First-principles data

formula; space group; case; method; remark; V/N [A^3/atom]; experimental value
C6H6O4; P2_1; -; r2SCAN+D3(BJ); doubtful: the cell isn't fully relaxed; 9.2; volume 9.73 Å³/atom (173 K, diffraction)
In2HgSc; P4/mmm; -; MACE-MPA-0 (machine-learned potential); -; 22.8; -
NiPtCoFe; Pmmm; -1% biaxial strain in the (001) plane; PBEsol; -; 11.8; -
TlSe-type InGaTe2; I4/mcm; -; PBEsol; -; 28.5; -
Sr3Hg2P4; C2/m; -; PET-OMat-S (machine-learned potential); -; 25.2; -
Bi4Cu2Mg2Ba3; P-3m1; -; SevenNet-l3i5+D3(BJ) (machine-learned potential); -; 31.5; -
Zn3SeTe2; C222; -1.5% biaxial strain in the (001) plane; MACE-MPA-0 (machine-learned potential); -; 24.5; -
LaFBr2; P63/mmc; -; r2SCAN+D3(BJ); -; 26.8; -
Ti2Zr2Si3GeTe4; Fmm2; -; PBEsol; -; 19.8; -
Na2BeGeAs2; P3m1; -; r2SCAN; -; 21.2; -
C6H14AgN4O12; P-1; +2% biaxial strain in the (001) plane; rVV10; -; 9.5; -
CrFeIr2; Pmmm; +2% biaxial strain in the (001) plane; PBEsol; doubtful; 13.1; -
VKCl6; F-43m; -; r2SCAN; -; 28.2; -
Fe3Mn; Pmma; +1.5% uniaxial strain along [100]; MEAM (force field); -; 11.9; -
Mo2W3Ta3; Cmm2; -; MACE-MPA-0 (machine-learned potential); -; 16.7; -
TiMgO3; R32; R32 order with 12% unlike pairs; r2SCAN; -; 10.7; TiMgO3 (R-3): volume 10.25 Å³/atom (diffraction)